Calculated properties

r²SCAN+rVV10+SOC gives the (111) surface of fluorite-type SrCl2 (space group Fm-3m) (8.0 Å film) a theoretical band gap of 5.9 eV. In the lab, bulk SrCl2 (Fm-3m) shows a band gap of 7.5 eV (Cl K and L2).
PBEsol gives the face-centered cubic Au(111) surface (thickness t = 14.1 Å) a surface energy σ of 1.0 J m-2. When Au (fcc, Fm-3m) is measured, the mean surface energy is 1.4 J/m² (solid surface tension).
WC predicts that a 2D sheet of ordered In0.5Al0.125Ga0.375Se0.5Te0.5 (remark: doubtful: it includes the strain energy of another functional's geometry) has a ΔEf of -0.4 eV atom⁻¹.
PBE gives YInAl10N12 (space group #2) an average distance d_avg from In to the 6 nearest atoms of 2.223 Å.
PBE predicts that SnSb (space group P4/mmm) has an atomic volume of 29 A^3/atom. In experiments on SnSb (Fm-3m), the volume is 28.79 Å³/atom (diffraction).
r²SCAN+D3(BJ) predicts that neutral V_N (site 8 of 8) in Ge2SiN4 (space group #6) (periodic cell with 28 atoms) (remark: doubtful) has a net spin magnetic moment per cell of 0.417 μB and a maximum local spin moment of 0.070 μB.
vdW-DF2 predicts that Hg_Ag in AgNO2 (space group #44) (1 of 8 replaced) has a theoretical largest energy gap near the Fermi level of 0.920 eV and a theoretical HOMO-LUMO energy gap ΔEHL of 0.000 eV.
HSE06 predicts that the (100) surface of InGaAlSb3 (space group Imm2) (11.1 Å film) has a theoretical band gap of 1.1 eV.